Q: What does N12 give for Cu₂HgSnSeTe₃ (space group Cm)?
A: The volume is 28.5 Å³ per atom.

Q: What does DFT (LDA) give for Ba₂AlO₄ (space group I4/mmm)?
A: The volume is 14.0 Å³ per atom.

Task: estimate the DFT-PBEsol result for Ca₂Fe₂N₃ (space group C2/m) (uniaxial strain ∥ [010]: -0.8%).
Answer: volume 12.0 Å³ per atom

Q: What does r²SCAN+D4 give for C₆H₃F₃ (space group C2/c) (at p = 1.5 GPa)?
A: The volume is 9.7 Å³ per atom.
Experiment gives C6H3F3 (C2/c) at ambient pressure a volume of 11.65 Å³/atom (233 K, diffraction).